Computed values

Within PET-OMAD-S (machine-learned potential), an isolated sheet of ordered SbTa0.5Nb0.5S4 (ε_biax = -1% in plane) is found to have an energy relative to the unstrained cell of 1.863 meV/atom and a mean in-plane stress, positive in tension of -0.790 N/m.

Within PBEsol, WTaO4 [P-6m2] (+1.5% (0001) biaxial strain, out-of-plane dimension fixed) is found to have a density of states within about 0.2 eV of the Fermi level of 0.478 states/eV per atom.

Within PBEsol, Rh6ScC2S2 [Pm] is found to have a volume of 13.0 Å³/atom.

Within GFN1-xTB (tight binding), ZrSi5N8 [I-4] (remark: doubtful: the cell is unstable against strain in DFT) is found to have a shear modulus (Hill average) of 59.36 GPa, a Young's modulus (Hill average) of 161.6 GPa, an elastic constant C11 of 249.5 GPa, an elastic constant C12 of 183.8 GPa, an elastic constant C13 of 160.9 GPa and an elastic constant C33 of 242.0 GPa.

ordered W0.25Mo0.75O3 [Pm] ((001) plane strained biaxially by -1%) was studied in rev-vdW-DF2, where its longest distance from W to its first shell of neighbours equals 2.028 Å and its strain normal to the (001) plane equals 1.731 %.

Within PET-OMat-S (machine-learned potential), strontium dicarbide-I (+3% [001] uniaxial strain, lateral dimensions fixed) (remark: without LO-TO splitting) is found to have a top optical phonon of 1830 cm-1. Measurements on unstrained SrC2 (I4/mmm) find a highest zone-centre phonon of 1852 cm⁻¹ (Raman).

Within PBE+D3(BJ), Sn4TiS10 [P-3m1] is found to have a density of 4.300 g/cm³, a mean distance to the nearest neighbour of 2.548 Å, a lattice constant a of 3.615 Å, a lattice constant c of 28.78 Å and a mean distance from the Ti site to its 6 nearest neighbours of 2.469 Å.

ordered Cd0.5Zn0.5S0.5Se0.5 [Pmm2] was studied in PBE+D3, where its lowest optical phonon at the zone centre (negative if imaginary) equals 59.26 cm⁻¹.